GaCu8 (space group I4/mmm, #139) / PET-OMat-S (machine-learned potential) / ΔHf: -0.05 eV per atom
SnTe2 (space group P21/c, #14) / r2SCAN+D3(BJ) / ΔHf: -0.13 eV per atom
FeCaGe2 (space group Cmcm, #63) / mBEEF (remark: doubtful: it includes the strain energy of another functional's geometry) / ΔHf: -0.32 eV per atom
ordered PbAl0.5Ga0.5SnH (space group P3m1, #156) / MACE-MPA-0 (machine-learned potential) / ΔHf: 0.15 eV per atom
PtCoLaSi2 (space group P4/nmm, #129) / LDA (remark: doubtful: it includes the strain energy of another functional's geometry) / ΔHf: -0.95 eV per atom
Ni3NbTa (space group P4mm, #99) / OFR2 (remark: doubtful: it includes the strain energy of another functional's geometry) / ΔHf: -0.26 eV per atom
BaSiP2O8 (space group C2/m, #12) / r²SCAN / ΔHf: -2.88 eV per atom
AgGa2PSe2 (space group I-4m2) / PET-OMAD-S (machine-learned potential) / ΔHf: -0.39 eV per atom
ordered RhAsTe0.75Se0.25 (space group R3, #146) / MACE-MPA-0 (machine-learned potential) / ΔHf: -0.52 eV per atom
CsGeSbBr6 (space group P312) / MACE-MPA-0 (machine-learned potential) / ΔHf: -1.06 eV per atom
Pb2Sr (space group P21/m, #11) / PET-OMAD-S (machine-learned potential) / ΔHf: -0.39 eV per atom
MnPtCo2 (space group Pmmm, #47) / PBEsol (remark: not the ground state) / ΔHf: 0.02 eV per atom
MgCoPd2B (space group P4/mmm) / PBEsol / ΔHf: -0.34 eV per atom
PbSnSr2O6 (space group C2/m, #12) / LAK (remark: doubtful: it includes the strain energy of another functional's geometry) / ΔHf: -2.24 eV per atom
ordered NaTaSe1.5S0.5 (space group P3m1, #156) / LDA / ΔHf: -1.09 eV per atom
Sn3Se2Te (space group P-3m1), started as P3m1 / r2SCAN+rVV10 / ΔHf: -0.38 eV per atom
Cu5NiRu4 (space group P3m1, #156) / r²SCAN / ΔHf: 0.20 eV per atom
Au7Cr3 (space group C2/m, #12) / HSE06 (remark: not the ground state; doubtful: it includes the strain energy of another functional's geometry) / ΔHf: -0.10 eV per atom
AgPt2Sc3 (space group P4/mmm, #123) / r²SCAN / ΔHf: -1.00 eV per atom
MgIr2O6 (space group P42/mnm) / r²SCAN / ΔHf: -1.35 eV per atom
MgK2Cl2Br2 (space group I4/mmm, #139) / SCAN / ΔHf: -2.12 eV per atom
Mg2B3 (space group C2/m, #12) / PBEsol (remark: doubtful: the cell's symmetry or starting geometry may have kept it from a lower structure) / ΔHf: 0.63 eV per atom
TlLiZnS2 (space group I-4m2) / PET-MAD-S 1.6 (machine-learned potential) / ΔHf: -0.98 eV per atom
ordered In0.6Al0.4P0.4Sb0.6 (space group R3m, #160) / LDA (remark: doubtful: it includes the strain energy of another functional's geometry) / ΔHf: -0.14 eV per atom
PtSn2S3Se3 (space group P3m1, #156) / rev-vdW-DF2 / ΔHf: -0.41 eV per atom
SiSe2 (space group C2221, #20) / LDA / ΔHf: -0.25 eV per atom [experiment: SiSe2 (Ibam): formation enthalpy -180 kJ/mol (298 K, thermochemical tables)]
SnV (space group P213, #198) / PET-OMat-S (machine-learned potential) / ΔHf: 0.13 eV per atom
HfSc2MgO6 (space group R3, #146) / r²SCAN / ΔHf: -3.68 eV per atom
Ga4Al3InAs6Bi2 (space group Cm) / HSE06 / ΔHf: -0.34 eV per atom
HgCu2GeSeS2Te (space group Cm, #8) / HSE06 / ΔHf: -0.33 eV per atom
CrMnIrNi (space group Pmmm) / PBEsol (remark: not the ground state; doubtful) / ΔHf: -0.09 eV per atom
Ni4MoV (space group Pmmn, #59) / HSE06 (remark: doubtful: it includes the strain energy of another functional's geometry) / ΔHf: -0.04 eV per atom